We ran PBEsol on AlInGa4P2As4 in C222 and found that its hole effective mass (harmonic mean over directions) is 0.148 mₑ, its G_H is 41.13 GPa, its VRH Young's modulus is 103.6 GPa, its ω_max(Γ) of the simulation cell is 375.4 cm-1, its formation energy referenced to the I-4m2 phases of InGa2PAs2 and AlGa2PAs2 is 0.012 meV per atom and its polycrystalline Poisson's ratio ν (Hill average) is 0.259. When InTaO4 in Cmmm (+2% uniaxial strain along [100]) is calculated with PBEsol, the V/N is 12.6 Å³/atom. When unstrained InTaO4 (P2/c) is measured, the volume is 11.98 Å³/atom (diffraction). We ran LDA on monoclinic Ta3MoAs4 in C2, No. 5 (remark: doubtful: it includes the strain energy of another functional's geometry) and found that its enthalpy of formation is -0.51 eV atom⁻¹. We ran HSE06 on orthorhombic MgPt2Ni in Cmmm, No. 65 ([010]–[100] shear strain: +2.25%) and found that its DOS near E_F (about ±0.2 eV) is 0.238 states/eV per atom, its degree of spin polarisation around E_F is -19.91 %, its highest spin magnetic moment among all atomic sites is 1.481 μ_B, its E_strain is -5.568 meV per atom and its σ_shear is 3.038 GPa. We ran TASK on hexagonal LiTaSe2 in P-6m2, No. 187 and found that its calculated E_g is 1.00 eV. When monoclinic ordered MgScMo0.5W0.5O4 in C2/m, No. 12 is calculated with LC-ωPBE (remark: not the ground state; without LO-TO splitting), the maximum zone-center phonon frequency (no LO-TO splitting) is 660 cm-1. When hexagonal Na2AgInSe2 in P-6m2, No. 187 is calculated with LDA, the DOS near E_F (about ±0.2 eV) is 0.136 states/eV per atom. We ran HSE06 on tetragonal AgCd2GaTe4 in I-42m, No. 121 (under biaxial strain of +1% in the (001) plane) and found that its lowest ω_opt(Γ) (< 0 if imaginary) is 35.42 cm-1. When orthorhombic ZnYGaSn in Pmmm, No. 47 is calculated with r2SCAN, the enthalpy of formation is -0.46 eV atom⁻¹. When tetragonal ordered Na0.5Li1.5Te in P-4m2, No. 115 is calculated with MACE-MPA-0 (machine-learned potential), the K_0 is 21 GPa. When orthorhombic CaMg2PdPt in Cmcm, No. 63 is calculated with N12, the V/N is 20.3 Å³/atom. We ran PET-OMat-S (machine-learned potential) on TiNiIn5 in P4/mmm and found that its enthalpy of formation is -0.06 eV atom⁻¹. We ran TPSS on hexagonal Li5Pd in P-62m, No. 189 and found that its enthalpy of formation is -0.14 eV atom⁻¹. We ran PBEsol on rhombohedral Y6MoO12 in R-3, No. 148 (-3% [11-20] uniaxial strain) and found that its V/N is 13.1 Å³/atom. When TaW2MoCo2 in Fmm2 is calculated with HSE06, the V/N is 14.1 Å³/atom. We ran PBEsol on orthorhombic Sr2CdAu in Amm2, No. 38 and found that its polycrystalline Poisson's ratio ν (Hill average) is 0.329, its polycrystalline longitudinal elastic wave velocity v_l is 2.776 km/s, its polycrystalline shear wave velocity is 1.401 km/s and its Debye characteristic temperature from elastic data is 148.9 K. We ran r2SCAN on Ge3Si in R3m (+2% biaxial strain in the (0001) plane) and found that its E_strain is 9.693 meV per atom and its mean in-plane stress σ_∥ (positive = tensile) is 3.552 GPa. When Ba2CuSi in R3m is calculated with HSE06, the V/N is 38.3 Å³/atom. We ran r2SCAN on tetragonal Ti3MoCuNi in I4/mmm, No. 139 (under biaxial strain of +1% in the (110) plane) and found that its DOS near E_F (about ±0.4 eV) is 1.056 states/eV per atom, its E_strain is 1.482 meV per atom and its mean in-plane stress σ_∥ (positive = tensile) is 1.727 GPa. We ran HSE06 on Ir2InPb in P4/mmm and found that its Debye characteristic temperature from elastic data is 189.9 K. We ran optB88-vdW on hexagonal TiSe2 in P6_3mc, No. 186 (under biaxial strain of -0.8% in the (0001) plane) and found that its lowest ω_opt(Γ) (< 0 if imaginary) is 26.55 cm-1. We ran revTPSS on WS3 in Imma (remark: doubtful: it includes the strain energy of another functional's geometry) and found that its enthalpy of formation is -0.16 eV atom⁻¹. We ran SCAN0 on hexagonal LiTaTe2 in P6_3/mmc, No. 194 and found that its calculated E_g is 1.67 eV. We ran MEAM (force field) on L12 Ni3Co in Pm-3m (+2.4% biaxial strain in the (001) plane, other dimensions held) (remark: without LO-TO splitting) and found that its maximum zone-center phonon frequency (no LO-TO splitting) is 291 cm-1.